First-principles data

Ni₃CuAl₂ [#123], neutral Ni-site vacancy (V_Ni) (next to 8 Al and 6 Ni), 24-atom cell, from the pure elements | BLYP (remark: doubtful: it includes the strain energy of another functional's geometry) | defect formation enthalpy ΔHf 0.6 eV
SrRh₂Ga₂(100) surface [#129], 8.7 Å film | DFT-PBEsol (remark: doubtful) | electronic DOS in a window of about ±0.2 eV centered on the Fermi energy 0.434 states/eV per atom
Hf2Ta2CN3 [P-3m1], (11-20) surface, 6.1 Å film | DFT (r2SCAN) | calculated electronic band gap 0.0 eV
Ir₂Co(100) surface [#12], 9.3 Å film | optPBE-vdW | electron work function 5.3 eV
HgZn₂Te₃(010) surface [#9], 19.8 Å film | Stillinger-Weber (force field) | surface energy σ 0.6 J/m2
LaSnO(100) surface [#129], 4.0 Å film | hybrid DFT (HSE06) (remark: doubtful: it includes the strain energy of another functional's geometry) | surface energy σ 0.7 J/m2
TaPt₄ [#87] | SevenNet-0 (machine-learned potential) | atomic volume 16 Å3/atom
r-BN [R3m], neutral H interstitial, 50-atom cell | DD-r2SCANH | calculated largest eigenvalue gap in the neighborhood of the Fermi level 4.304 eV | calculated energy gap between occupied and unoccupied states 1.498 eV | net μ_spin per cell 1 Bohr magnetons | maximum local spin moment 0.050 Bohr magnetons; vs expt.: undoped BN (3-layer polytype, R3m): optical gap 5.95 eV (8 K, micro-photoluminescence)